Simulation summary

[SevenNet-l3i5 (machine-learned potential)] NbMoSi3C5 (space group R3m) (remark: without LO-TO splitting): highest phonon wavenumber at q = 0 (without LO–TO splitting) = 840 cm^-1
[PET-OMat-S (machine-learned potential)] MnFe3Co (space group I4mm) (remark: without LO-TO splitting): highest phonon wavenumber at q = 0 (without LO–TO splitting) = 285 cm^-1
[SevenNet-l3i5 (machine-learned potential)] Al2GeO (space group I-42d) (remark: without LO-TO splitting): highest phonon wavenumber at q = 0 (without LO–TO splitting) = 867 cm^-1
[rVV10] bromoform (CHBr3) (space group P63) (remark: without LO-TO splitting): highest phonon wavenumber at q = 0 (without LO–TO splitting) = 3067 cm^-1
[EAM (force field)] Pt4PdNi7 (space group P-1) (remark: without LO-TO splitting): highest phonon wavenumber at q = 0 (without LO–TO splitting) = 270 cm^-1
[SevenNet-0 (machine-learned potential)] Sr2NiF6 (space group Cmce) (remark: without LO-TO splitting): highest phonon wavenumber at q = 0 (without LO–TO splitting) = 469 cm^-1
[DFT-PBEsol] MnFe3PtCo (space group Pmm2) (remark: doubtful; without LO-TO splitting): highest phonon wavenumber at q = 0 (without LO–TO splitting) = 265 cm^-1
[DFT-PBEsol] Ag13In3 (space group Amm2) (remark: without LO-TO splitting): highest phonon wavenumber at q = 0 (without LO–TO splitting) = 174 cm^-1
[PET-OMat-S (machine-learned potential)] HgCd5S2Te4 (space group P3m1) (remark: without LO-TO splitting): highest phonon wavenumber at q = 0 (without LO–TO splitting) = 256 cm^-1
[MACE-MPA-0 (machine-learned potential)] Pb3Nb2SnO9 (space group P-3m1) (remark: without LO-TO splitting): highest phonon wavenumber at q = 0 (without LO–TO splitting) = 564 cm^-1
[PET-OMat-S (machine-learned potential)] Ta5VSi4 (space group P4/m) (remark: without LO-TO splitting): highest phonon wavenumber at q = 0 (without LO–TO splitting) = 469 cm^-1
[PET-OMAD-S (machine-learned potential)] CdGeAs2 (space group Amm2) (remark: without LO-TO splitting): highest phonon wavenumber at q = 0 (without LO–TO splitting) = 265 cm^-1 [measured: CdGeAs2 (I-42d): highest zone-centre phonon 273.7 cm⁻¹ (room-temperature micro-Raman)]
[PET-MAD-S 1.6 (machine-learned potential)] Pd4Cu5 (space group C2/m) (remark: without LO-TO splitting): highest phonon wavenumber at q = 0 (without LO–TO splitting) = 232 cm^-1
[DFT-r2SCAN] H8NC3Cl (space group P2_1/c), -1.2% uniaxial strain along [010] (remark: without LO-TO splitting): highest phonon wavenumber at q = 0 (without LO–TO splitting) = 3131 cm^-1
[PET-OMAD-S+D3(BJ) (machine-learned potential)] fluorotribromomethane (space group Pnma), at 6 GPa (remark: without LO-TO splitting): highest phonon wavenumber at q = 0 (without LO–TO splitting) = 1037 cm^-1
[PET-OMat-S (machine-learned potential)] Nb2Pd2GeSi (space group Pmc2_1) (remark: without LO-TO splitting): highest phonon wavenumber at q = 0 (without LO–TO splitting) = 372 cm^-1
[DFT-PBEsol] Sr2UMgO6 (space group Fm-3m) (remark: without LO-TO splitting): highest phonon wavenumber at q = 0 (without LO–TO splitting) = 797 cm^-1
[PET-MAD-S 1.6+D3(BJ) (machine-learned potential)] AgLi2PSe4 (space group I-42m) (remark: without LO-TO splitting): highest phonon wavenumber at q = 0 (without LO–TO splitting) = 425 cm^-1
[DFT-PBEsol] RbAsCl4 (space group C2) (remark: without LO-TO splitting): highest phonon wavenumber at q = 0 (without LO–TO splitting) = 361 cm^-1
[MACE-MPA-0 (machine-learned potential)] Zn2VSe4 (space group I-4) (remark: without LO-TO splitting): highest phonon wavenumber at q = 0 (without LO–TO splitting) = 276 cm^-1
[PET-MAD-S 1.6 (machine-learned potential)] CsNaCd2Sb2 (space group P-3m1) (remark: without LO-TO splitting): highest phonon wavenumber at q = 0 (without LO–TO splitting) = 174 cm^-1
[PET-OMat-S (machine-learned potential)] MgHg2S2Se (space group Cmc2_1) (remark: without LO-TO splitting): highest phonon wavenumber at q = 0 (without LO–TO splitting) = 327 cm^-1
[SevenNet-0 (machine-learned potential)] Lu5CSe4 (space group I4/m) (remark: without LO-TO splitting): highest phonon wavenumber at q = 0 (without LO–TO splitting) = 459 cm^-1
[DFT-PBEsol] Sc4PdAg2Ga (space group R-3m) (remark: without LO-TO splitting): highest phonon wavenumber at q = 0 (without LO–TO splitting) = 222 cm^-1
[PET-MAD-S 1.6 (machine-learned potential)] Sn6S2SeTe3 (space group C2/m) (remark: without LO-TO splitting): highest phonon wavenumber at q = 0 (without LO–TO splitting) = 139 cm^-1
[DFT-PBEsol] B3AlNAs3 (space group P3m1) (remark: without LO-TO splitting): highest phonon wavenumber at q = 0 (without LO–TO splitting) = 896 cm^-1
[MACE-MPA-0 (machine-learned potential)] ZrRuFeAl (space group F-43m) (remark: without LO-TO splitting): highest phonon wavenumber at q = 0 (without LO–TO splitting) = 283 cm^-1
[DFT-PBEsol] Na4CdAs2 (space group R-3m) (remark: without LO-TO splitting): highest phonon wavenumber at q = 0 (without LO–TO splitting) = 260 cm^-1
[MACE-MPA-0 (machine-learned potential)] CZGS (space group Ama2) (remark: without LO-TO splitting): highest phonon wavenumber at q = 0 (without LO–TO splitting) = 351 cm^-1
[MACE-MPA-0 (machine-learned potential)] Ta6WMo5 (space group Immm) (remark: without LO-TO splitting): highest phonon wavenumber at q = 0 (without LO–TO splitting) = 217 cm^-1
[PET-MAD-S 1.6 (machine-learned potential)] zinc fluorotitanate (space group Fm-3m) (remark: without LO-TO splitting): highest phonon wavenumber at q = 0 (without LO–TO splitting) = 660 cm^-1
[PET-OMAD-S (machine-learned potential)] Mo6InSi (space group P4/mmm) (remark: without LO-TO splitting): highest phonon wavenumber at q = 0 (without LO–TO splitting) = 298 cm^-1